{"formula": "A-type yttrium(III) oxide", "sg": "No. 164", "case": "ε_biax = +2% in the (10-10) plane", "xc": "CHGNet 0.3.0 (machine-learned potential)", "average volume per atom [Å^3/atom]": 14.1, "measured": "unstrained Y2O3 (Ia-3): volume = 14.89 Å³/atom (diffraction)"}
{"formula": "Al2PAs", "sg": "P3m1", "case": "+2.4% biaxial strain in the (0001) plane", "xc": "GFN1-xTB (tight binding)", "total energy per atom referenced to zero strain [meV atom⁻¹]": 10.88, "mean biaxial stress (tension positive) [GPa]": 3.218}
{"formula": "Zr10V3Si", "sg": "No. 194", "xc": "PBE", "maximum atom-resolved spin moment [μB]": 0.000}
{"formula": "rutile tin(IV) oxide", "case": "Pnnm before geometry optimization", "xc": "r2SCAN", "incompressibility [GPa]": 207, "measured": "bulk modulus = 212.3 GPa (single crystal, 298 K, ultrasonic pulse superposition)"}
{"formula": "CO2 (carbon dioxide)", "sg": "No. 152", "case": "at 4 GPa", "xc": "PBE0@PBE", "computed minimum vertical band gap [eV]": 9.671}
{"formula": "SnPt2Se6", "sg": "No. 164", "xc": "PBE+D3(BJ)", "lattice parameter a [Å]": 3.796, "unit-cell parameter c [Å]": 15.61, "ρ [g/cm3]": 8.380, "avg. NN distance rNN [Å]": 2.594, "shortest bond length from Pt to its first coordination sphere [Å]": 2.527, "longest Pt–neighbour distance in the first coordination sphere [Å]": 2.535}
{"formula": "SrZn2Sb2", "sg": "No. 164", "case": "at 2 GPa", "xc": "PBE", "N(E) within ~0.2 eV of EF [states/eV per atom]": 0.041}
{"formula": "Ti3AlB", "sg": "No. 221", "case": "under uniaxial strain of -3.6% in the [110] direction", "xc": "revPBE", "N(E) within ~0.2 eV of EF [states/eV per atom]": 0.607}
{"formula": "C15 HfZn2", "xc": "PBEsol", "remark": "doubtful", "incompressibility [GPa]": 125}
{"formula": "CoNiAl2", "sg": "No. 4", "case": "at 6 GPa", "xc": "r2SCAN", "N(E) within ~0.2 eV of EF [states/eV per atom]": 0.712}
{"formula": "O3-NaTiO2", "sg": "No. 166", "xc": "LDA", "remark": "doubtful: it includes the strain energy of another functional's geometry", "E_form [eV atom⁻¹]": -2.79}
{"formula": "ordered Hf0.5Zr0.5GeO4", "sg": "No. 82", "xc": "PBE", "computed minimum vertical band gap [eV]": 3.957}
{"formula": "WZ indium monophosphide", "xc": "PBEsol", "incompressibility [GPa]": 67, "measured": "InP (F-43m): bulk modulus = 72.9 GPa"}
{"formula": "Eu2RuIrGe2", "sg": "No. 26", "xc": "PBE+U", "E_form [eV atom⁻¹]": -0.45}
{"formula": "ZrSiS4", "sg": "R-3m", "xc": "PBEsol", "N(E) within ~0.2 eV of EF [states/eV per atom]": 0.444}
{"formula": "NiCu2Al", "sg": "No. 65", "xc": "vdW-DF-cx", "remark": "doubtful: it includes the strain energy of another functional's geometry", "E_form [eV atom⁻¹]": -0.14}
{"formula": "1T'-molybdenum(IV) telluride", "xc": "rev-vdW-DF2", "average volume per atom [Å^3/atom]": 25.5, "measured": "MoTe2 (P63/mmc): volume = 24.96 Å³/atom (diffraction)"}
{"formula": "RhCu2Al6", "sg": "No. 139", "case": "at 3 GPa", "xc": "PBE", "N(E) within ~0.2 eV of EF [states/eV per atom]": 0.331}
{"formula": "In5GaP2As4", "sg": "No. 8", "xc": "PET-OMAD-S+D3(BJ) (machine-learned potential)", "min. optical phonon freq. at Γ (imag. as negative) [1/cm]": 35.76}
{"formula": "GeBiSbTe4", "case": "2D sheet, uniaxially strained by +3% along a shortest lattice vector", "xc": "WC", "remark": "doubtful", "EA [eV]": 4.53}
{"formula": "Pb2FeNbO6", "sg": "P4/mmm", "case": "on the lattice of Ba2FeNbO6", "xc": "PBE", "total magnetic moment per atom [Bohr magnetons per atom]": 0.44}
{"formula": "ordered In0.5Al0.5N", "sg": "No. 31", "case": "ε_biax = +3% in the (001) plane", "xc": "PBE", "average volume per atom [Å^3/atom]": 13.6}
{"formula": "ordered ZnS0.6Se0.2Te0.2", "sg": "No. 21", "xc": "Stillinger-Weber (force field)", "incompressibility [GPa]": 81}
{"formula": "HfSSe", "case": "2D sheet, biaxially strained in plane by -1%", "xc": "r2SCAN+rVV10", "computed bandgap [eV]": 1.00}
{"formula": "CuPt-ordered GaP0.5As0.5", "case": "under uniaxial strain of +1% in the [11-20] direction", "xc": "PBE", "remark": "without LO-TO splitting", "highest-frequency Γ mode without LO–TO splitting [1/cm]": 337}
{"formula": "Mo3ReS8", "sg": "P-6m2", "case": "+3% biaxial strain in the (0001) plane, other dimensions held", "xc": "PBE+D3(BJ)", "avg. NN distance rNN [Å]": 2.414, "shortest bond length from Re to its first coordination sphere [Å]": 2.390, "longest Re–neighbour distance in the first coordination sphere [Å]": 2.390}
{"formula": "RuCoSi4", "sg": "No. 166", "case": "at 5 GPa", "xc": "PET-OMat-S (machine-learned potential)", "average volume per atom [Å^3/atom]": 13.6}
{"formula": "Hg2STe", "sg": "P3m1", "case": "+2% uniaxial strain along [0001], other dimensions held", "xc": "PBEsol", "min. optical phonon freq. at Γ (imag. as negative) [1/cm]": 19.68}
{"formula": "NbTa2Ge2Si4", "sg": "No. 5", "xc": "PBE", "average volume per atom [Å^3/atom]": 15.3}
{"formula": "β-titanium", "xc": "PBEsol", "N(E) within ~0.2 eV of EF [states/eV per atom]": 2.166, "Fermi velocity averaged over the Fermi surface [10⁵ m/s]": 3.117}
{"formula": "Bi2Te3 (dibismuth tritelluride)", "sg": "No. 166", "xc": "LDA", "average volume per atom [Å^3/atom]": 33.2, "measured": "volume = 33.87 Å³/atom (diffraction)"}
{"formula": "NiPt6Ge", "sg": "No. 123", "xc": "PBEsol", "N(E) within ~0.4 eV of EF [states/eV per atom]": 1.177}